compound & space group & system & theory & remark & result & experiment \\
\hline
Mo5 Ta1 & #65 & - & EAM (force field) & without LO-TO splitting & highest-frequency Γ mode without LO–TO splitting 273 cm^-1 & - \\
Mg1 Ru4 Zr1 & #216 & (001) biaxial strain, ε = +2% & PET-OMAD-S (machine-learned potential) & - & lowest zone-center optical phonon frequency (negative if imaginary) 21.06 cm^-1 & - \\
HfZrTiSe6 & P312 & - & BEEF-vdW & - & volume per atom 27 Å3/atom & - \\
CdZn5S4Se2 & P3m1 & - & DFT (LDA) & - & ΔHf -0.8 eV atom⁻¹ & - \\
Hf1 Se4 Si1 & #141 & - & MACE-MPA-0 (machine-learned potential) & - & ΔHf -0.7 eV atom⁻¹ & - \\
As1 Cd1 Ga1 S1 & #160 & (0001) biaxial strain, ε = -2% & HSE12 & - & theoretical smallest valence-to-conduction band gap at the same k-point 1.755 eV & - \\
Li2 Na1 S4 Ta1 & #111 & (001) biaxial strain, ε∥ = +4.5%, ε⊥ = 0 & DFT-PBEsol & - & lowest zone-center optical phonon frequency (negative if imaginary) 64.63 cm^-1; ε∞ (isotropic average) 2.604; polarization-averaged long-wavelength refractive index 1.614; refractive index difference ne − no -0.081 & - \\
Se1 Sr3 Te2 & #71 & - & PET-OMat-S (machine-learned potential) & - & volume per atom 36 Å3/atom & - \\
Ba2SiS4 & Ama2 & - & DFT (r2SCAN) & without LO-TO splitting & highest-frequency Γ mode without LO–TO splitting 523 cm^-1 & - \\
NbTa2W3 & Amm2 & - & DFT-PBEsol & - & ΔHf -0.1 eV atom⁻¹ & - \\
Ge1 Te1 Y1 & #129 & - & DFT-PBEsol & - & theoretical band-gap energy 0.0 eV & - \\
TaNbPt2S6Se2 & Cm & -1.5% biaxial strain in the (001) plane & r2SCAN+D3(BJ) & - & DOS within ~0.4 eV of EF 0.366 states/eV per atom; total energy per atom referenced to zero strain 2.848 meV/atom; average in-plane stress (tensile positive) -1.668 GPa & - \\
Al1 Nb1 Pd2 & #123 & at 6 GPa & hybrid DFT (HSE06) & - & lowest zone-center optical phonon frequency (negative if imaginary) 121.7 cm^-1 & - \\
C3 Si2 Ti1 & #119 & - & MVS & - & electron effective mass 0.31 m_0 & - \\
Ba1 K1 Sb1 & #216 & - & DFT (r2SCAN) & - & volume per atom 47 Å3/atom & - \\
TiAu2 & P4/nmm & - & vdW-DF-C09 & - & volume per atom 17 Å3/atom & TiAu2 (I4/mmm): volume = 16.74 Å³/atom (diffraction) \\
Pd3AuZn4 & P4/mmm & - & hybrid DFT (HSE06) & - & theoretical band-gap energy 0.0 eV & - \\
As1 Ba1 H1 Zn1 & #156 & with the lattice vectors of BaZnPH & DSH & - & theoretical smallest valence-to-conduction band gap at the same k-point 2.445 eV & - \\
Ga4 Hf1 Sb4 Ti3 & #107 & - & vdW-DF-cx & - & DOS within ~0.4 eV of EF 0.782 states/eV per atom & - \\
Ag3 Pt1 & #221 & uniaxial [001] strain of -1% & DFT-PBEsol & - & lowest zone-center optical phonon frequency (negative if imaginary) 115.9 cm^-1 & - \\
Ba1 O6 Pb1 W1 & #149 & at 6 GPa & hybrid DFT (HSE06) & - & theoretical band-gap energy 2.7 eV & - \\
Ba1 Ca1 S1 Se3 Sr2 & #6 & - & PET-OMat-S (machine-learned potential) & - & ΔHf -2.0 eV atom⁻¹ & - \\
Mo4 Nb3 Ti1 & #123 & - & MACE-MPA-0 (machine-learned potential) & - & Hill-averaged shear modulus GH 52.38 GPa; Young's modulus (Voigt–Reuss–Hill average) 145.6 GPa; single-crystal elastic constant C11 399.4 GPa; single-crystal elastic constant C12 131.2 GPa; single-crystal elastic constant C13 132.4 GPa; single-crystal elastic constant C33 399.5 GPa & - \\
Ir1 Li1 Sn1 Ti1 & #216 & - & DFT-PBEsol & - & single-crystal elastic constant C44 101.2 GPa; VRH Poisson's ratio 0.298; longitudinal sound velocity vl (polycrystalline) 5.053 km/s; vt (polycrystal) 2.712 km/s; Debye temperature (elastic) 364.0 K & - \\
Pb3 Se2 Te1 & #15 & - & DFT (r2SCAN) & - & volume per atom 31 Å3/atom & - \\
Sn3S2Se & Immm & - & PET-MAD-S 1.6 (machine-learned potential) & without LO-TO splitting & highest-frequency Γ mode without LO–TO splitting 184 cm^-1 & - \\
F2 Fr1 K1 & #166 & (0001) biaxial strain, ε = -3.6% & HSE06+BSE & - & binding energy of the lowest Q = 0 exciton 0.893 eV; energy of the lowest optically active exciton 6.248 eV; n_BSE(589 nm) 1.620 & - \\
CrGaV2O8 & C2/m & - & DFT (r2SCAN) & doubtful & harmonic average of the effective mass of holes over crystal directions 3.873 m_0 & - \\
H1 I1 & #36 & at 1 GPa & HSE06+D3 & - & a 6.538 Å; b-axis length 5.663 Å; unit cell dimension c 5.799 Å; ρ 3.957 g/cc; ⟨dNN⟩ 1.634 Å; mean distance between the I site and its first-shell neighbors 1.634 Å & H1 I1 (phase not stated) at ambient pressure: density = 3.58 g/cm³ (corrected to 0 K) \\
Co2 Ga1 Hf1 & #123 & (001) biaxial strain, ε = -1.5% & DFT-PBEsol & - & lowest zone-center optical phonon frequency (negative if imaginary) 112.0 cm^-1 & - \\
Au1 Mo1 Ti2 & #225 & - & hybrid DFT (HSE06) & - & lowest zone-center optical phonon frequency (negative if imaginary) 165.1 cm^-1 & - \\
In1 Mg1 Pd1 Ru1 & #216 & (111) biaxial strain, ε = -0.8% & PET-OMAD-S (machine-learned potential) & - & volume per atom 16 Å3/atom & - \\